When unstrained InTe (I4/mcm) is measured, the band gap is 0.22 eV (polycrystal, optical absorption). Calculations on InTe (space group I4/mcm, No. 140) (+3% equibiaxial strain in (001)) with LDA yield a calculated VBM–CBM gap of 0.00 eV. Calculations on AlBP2 (space group P-6m2) with HSE06 yield a calculated VBM–CBM gap of 1.47 eV. Calculations on KLiBi2O6 (space group R32) with SCAN yield a calculated VBM–CBM gap of 0.34 eV. Calculations on ordered Zr0.5Hf0.5O2 (space group I-4m2, No. 119) (-1.5% equibiaxial strain in (001)) with HSE06@PBE yield a calculated VBM–CBM gap of 6.23 eV. When unstrained BaTiO3 (tetragonal, P4mm) is measured, the band gap is 3.2 eV. With GLLB-SC, we obtain for BaTiO3 (space group Amm2) (-0.5% biaxial strain in the (001) plane) a calculated VBM–CBM gap of 4.40 eV. Calculations on In2AlAsSb2 (space group P3m1, No. 156) (+1% equibiaxial strain in (0001)) with r²SCAN+rVV10 yield a calculated VBM–CBM gap of 0.00 eV. Calculations on an isolated sheet of GeF4 with PBE0 yield a calculated VBM–CBM gap of 7.32 eV. Calculations on ZrC (space group R3m, No. 160) with LDA yield a calculated VBM–CBM gap of 0.55 eV. Calculations on BeCd2HgTe4 (space group Pm) (-1.5% biaxial strain in the (010) plane) with AM05 yield a calculated VBM–CBM gap of 0.78 eV. Calculations on GeSSe (space group P3m1, No. 156) (uniaxial [11-20] strain of +2%, laterally clamped) with PBE+D3(BJ) yield a calculated VBM–CBM gap of 0.00 eV. With LDA (VWN), we obtain for ordered GeS0.125Se0.875 (space group Cm, No. 8) a calculated VBM–CBM gap of 0.67 eV. Measurements on PbS0.5Se0.5 (alloy, Fm-3m) find a band gap of 0.33 eV (300 K). Calculations on ordered PbS0.5Se0.5 (space group R-3m, No. 166) with HSE06@PBE yield a calculated VBM–CBM gap of 0.59 eV. With r²SCAN, we obtain for ordered CrSe0.5Te0.5 (space group Amm2, No. 38) a calculated VBM–CBM gap of 0.00 eV. With PBE, we obtain for TaNbAsP (space group Imm2, No. 44) (+3% uniaxial strain parallel to [100]) a calculated VBM–CBM gap of 0.00 eV. With HSE06@PBE, we obtain for Mg6CdZnSe8 (space group Cmmm, No. 65) ((100) plane strained biaxially by +1%, remaining dimensions unchanged) a calculated VBM–CBM gap of 1.04 eV. Calculations on BaSrZr2O6 (space group P4/mmm) with LDA yield a calculated VBM–CBM gap of 3.14 eV. With WC, we obtain for FeCoNi (space group I4mm) a calculated VBM–CBM gap of 0.00 eV. Calculations on NbRu2IrO8 (space group Cmm2, No. 35) (+2% uniaxial strain parallel to [001]) with PBE yield a calculated VBM–CBM gap of 0.00 eV. Measurements on Ir (Fm-3m) at ambient pressure find a band gap of 0 eV (a metal, no gap). With TPSS, we obtain for face-centered cubic Ir (4 GPa) a calculated VBM–CBM gap of 0.00 eV. Calculations on ordered MgS0.6Se0.4 (space group R3m, No. 160) with PBEsol yield a calculated VBM–CBM gap of 2.60 eV. Calculations on BiSeCl (space group Pnma) (+1.12% shear strain between [010] and [001]) with HSE06@PBE yield a calculated VBM–CBM gap of 2.34 eV. With WC, we obtain for KTlF4 (space group I4/mcm, No. 140) a calculated VBM–CBM gap of 2.29 eV. With GFN1-xTB (tight binding), we obtain for B7N4P3 (space group R3m) (+1.5% biaxial strain in the (0001) plane, other dimensions held) a calculated VBM–CBM gap of 0.78 eV. Measurements on unstrained CdIn2Se4 (α, P-42m) find a band gap of 1.55 eV (indirect, photoconductivity). With TPSS, we obtain for CdIn2Se4 (space group I-42m, No. 121) ((001) plane strained biaxially by +2.4%, remaining dimensions unchanged) a calculated VBM–CBM gap of 0.90 eV.